{"compound": "Ba3O9ReTm2", "space_group": "P-3m1, #164", "method": "r²SCAN", "V/N [Å3/atom]": 15.0}
{"compound": "rhodium vanadate", "space_group": "Cmcm, #63", "method": "r²SCAN", "V/N [Å3/atom]": 12.0}
{"compound": "BaCaHgP2", "space_group": "Cmc2_1, #36", "method": "r²SCAN+rVV10", "V/N [Å3/atom]": 26.1}
{"compound": "In2PtY5", "space_group": "Pbam, #55", "method": "r²SCAN", "V/N [Å3/atom]": 27.6}
{"compound": "BaCu(SeO3)2", "space_group": "Pmn21", "method": "r²SCAN+U", "V/N [Å3/atom]": 15.8, "observed": "volume 15.73 Å³/atom (diffraction)"}
{"compound": "C18H32N8O6PtS4", "space_group": "P-1, #2", "method": "r²SCAN+rVV10", "V/N [Å3/atom]": 9.7}
{"compound": "C14H13ClN2PdS", "space_group": "P-1", "method": "r²SCAN+rVV10", "V/N [Å3/atom]": 10.3}
{"compound": "AlNi2Sc3", "space_group": "Fd-3m, #227", "method": "r²SCAN", "V/N [Å3/atom]": 16.8}
{"compound": "Br6CuKTi", "space_group": "C2, #5", "method": "r²SCAN+rVV10", "V/N [Å3/atom]": 30.4}
{"compound": "Al3AuLa", "space_group": "I4mm, #107", "method": "r²SCAN", "V/N [Å3/atom]": 20.8}
{"compound": "O32Sb7V9", "space_group": "P-1, #2", "method": "r²SCAN+U", "V/N [Å3/atom]": 10.9}
{"compound": "Mg30AlVO32", "space_group": "P4/mmm", "method": "r²SCAN+U", "V/N [Å3/atom]": 9.4}
{"compound": "Rb2AcUTe4", "space_group": "P2/m", "method": "r²SCAN+rVV10", "V/N [Å3/atom]": 41.1}
{"compound": "RbKNaBi", "space_group": "P63mc", "method": "r²SCAN+rVV10", "V/N [Å3/atom]": 40.7}
{"compound": "Ac3VN5", "space_group": "I4/mcm", "method": "r²SCAN", "V/N [Å3/atom]": 16.5}
{"compound": "Cu4NiZn4", "space_group": "I4/mmm, #139", "method": "r²SCAN", "V/N [Å3/atom]": 12.2}